[vdW-DF-cx] Bi₂S₃O₁₂ (C2/c, No. 15), Br substituting for O (site 1 of 6), site fraction 1/24: calculated widest gap near the Fermi level = 1.686 eV, calculated gap between filled and empty levels = 0.601 eV
[HSE06] Zn5Se4Te (Cm), Ga substituting for Zn (next to 3 Se and 1 Te), 1 in 15: calculated widest gap near the Fermi level = 1.482 eV, calculated gap between filled and empty levels = 0.000 eV
[MS1] In₃P₂As (C2, No. 5): calculated widest gap near the Fermi level = 0.628 eV, calculated gap between filled and empty levels = 0.628 eV
[PBEsol+D3(BJ)] NaSrLaF6 (P3), neutral F vacancy (next to 8 F, 2 La, 1 Na and 1 Sr), 27-atom cell: calculated widest gap near the Fermi level = 5.405 eV, calculated gap between filled and empty levels = 0.724 eV
[HSE06] CaLaCuSe₂Te (Cmcm, No. 63), neutral Cu antisite on the Te site, simulation box of 36 atoms: calculated widest gap near the Fermi level = 1.419 eV, calculated gap between filled and empty levels = 0.000 eV
[DD-RSH-CAM] Mg₃Cd₂ZnS₆ (P3m1, No. 156), Ga substituting for Zn, site fraction 1/4 (remark: doubtful: the run may have ended in a false, metastable or unconverged electronic or spin state): calculated widest gap near the Fermi level = 1.969 eV, net spin moment of the cell = 0.000 μB, largest spin moment on one atom = 0.000 μB
[HISS] Na2GeS3 (P21/c), As substituting for S (5-fold site), 1 in 12: calculated widest gap near the Fermi level = 1.742 eV, calculated gap between filled and empty levels = 1.742 eV, net spin moment of the cell = 1 μB, largest spin moment on one atom = 0.402 μB
[HSE06] BiTaO₄ (P1̄, No. 2), Ge substituting for O (site 8 of 8), site fraction 1/16: calculated widest gap near the Fermi level = 1.905 eV, calculated gap between filled and empty levels = 1.905 eV [experimental value: undoped BiTaO4 (P-1): band gap = 2.77 eV (powder, UV-visible diffuse reflectance)]
[HSE06] ZnB₂C₈N₈, isolated sheet: calculated widest gap near the Fermi level = 6.902 eV, calculated gap between filled and empty levels = 6.902 eV
[BEEF-vdW] In3Ga5P8 (Fmm2), Ge substituting for Ga (site 1 of 4), 1 in 10: calculated widest gap near the Fermi level = 0.664 eV, calculated gap between filled and empty levels = 0.000 eV
[mTASK] In₇GaSe₄S₄ (P1, No. 1), Br substituting for Se (site 1 of 4), site fraction 1/8 (remark: doubtful): calculated widest gap near the Fermi level = 1.087 eV
[r2SCAN+D4] Zn₄SSe₃ (I4̄2m, No. 121): calculated widest gap near the Fermi level = 2.045 eV, calculated gap between filled and empty levels = 2.045 eV
[HSEsol] WMoSTe₃ (Cm, No. 8), As substituting for Te (site 1 of 3), site fraction 1/12: calculated widest gap near the Fermi level = 0.281 eV, calculated gap between filled and empty levels = 0.000 eV
[r2SCANh] Zn₂HfO₄ (C2/m, No. 12): calculated widest gap near the Fermi level = 4.251 eV, calculated gap between filled and empty levels = 4.251 eV
[r2SCANh] CdZnO2 (P3m1), neutral Cd vacancy (site 1 of 3), 36-atom cell: calculated widest gap near the Fermi level = 0.761 eV, calculated gap between filled and empty levels = 0.000 eV, net spin moment of the cell = 2 μB, largest spin moment on one atom = 0.418 μB
[HSE06] LaScTl₂Se₄ (P2/m, No. 10), Cd substituting for Tl (site 2 of 2), site fraction 1/8 (remark: doubtful: a hybrid seldom loses a moment, so this one has probably kept a false state from its start): calculated widest gap near the Fermi level = 1.024 eV, calculated gap between filled and empty levels = 0.000 eV, net spin moment of the cell = 0.000 μB, largest spin moment on one atom = 0.000 μB